MgCdTe2 (R3m), bands: hse06, direction: fastest, kelvin: 300, field: 100, length: 50
functional: ensemble Monte Carlo (on r2SCAN's valleys corrected by HSE06)
maximum of the electron velocity–field curve: 1.57 10⁷ cm/s
field required for 90% of maximum electron velocity: 21 kV/cm
electron peak-velocity field: 28 kV/cm
relative decrease in electron velocity between the peak-velocity field and twice that field: 30 %
electron drift velocity at 100 kV/cm: 0.82 10⁷ cm/s
average electron energy at 100 kV/cm: 0.914 eV

Ta₂IrAl₃ intermetallic (P6₃/mmc)
functional: r2SCAN meta-GGA
bulk modulus K: 202 GPa

SnONH (P2₁/m), temperature: 300
functional: HSE06+D3
lattice thermal conductivity along the most conductive direction at room temperature from the Boltzmann transport equation with HSE06: 52.73 W/mK
isotopically pure mean κ_L at room temperature (HSE06, BTE): 39.86 W/mK
four-phonon scattering fraction for heat-carrying phonons at room temperature (BTE, HSE06): 3.3 %
phonon mean free path at which the normalized cumulative κ_L reaches 0.5 (BTE with HSE06, T = 300 K): 147.7 nm
lattice thermal conductivity κ_a at room temperature (Boltzmann transport, HSE06 hybrid functional): 48.19 W/mK
HSE06 phonon thermal conductivity in the b direction at room temperature from Boltzmann transport theory: 52.73 W/mK

Ag₂BiNi₂(AsO₄)₃ (I4₁/acd)
functional: r2SCAN+U
remark: the magnetic order is undecided
largest atom-resolved magnetic moment: 1.73 μB
magnetization: 0.19 T
energetic preference for ferromagnetism over the lowest-lying alternative ordering: 0.0 meV per magnetic atom

aluminum zirconium nitride Al₃Zr₇N₁₁ (P31m)
functional: r2SCAN meta-GGA
density ρ: 5.70 g cm⁻³
energy relative to competing phases: 63 meV atom⁻¹
cohesive energy: 6.67 eV atom⁻¹
density of states at the Fermi level: 0.13 per eV per atom

corundum-type Mg₄Ta₂O₉
functional: HSE06 hybrid DFT
V/N: 10.8 A^3/atom
expt.: volume 10.82 Å³/atom (diffraction)

SiO₂ (Pna2₁)
functional: r2SCAN meta-GGA
remark: without LO-TO splitting
highest optical phonon frequency at Γ: 1226 cm^-1
expt.: SiO2 (rutile (stishovite), P42/mnm): highest zone-centre phonon 967 cm⁻¹ (Raman scattering)

MgB₂C (Cmmm), spin-orbit: if heavy
functional: r2SCAN meta-GGA
lowest principal value of ρ_e-ph at room temperature from r2SCAN with any correction for spin-orbit interaction: 9.52 μΩ-cm
maximum-to-minimum directional resistivity ratio from r2SCAN with any spin-orbit coupling correction: 1.03
ρ_ph(77 K) from Ziman's formula (r2SCAN, with any SOC correction): 0.39 μΩ-cm
phonon-limited TCR at room temperature (r2SCAN, including any SOC correction): 0.559 % per K
Drude relaxation time at room temperature (r2SCAN, with any spin-orbit correction): 18.0 fs
plasma energy ħω_p calculated with r2SCAN, including any SOC shift: 5.29 eV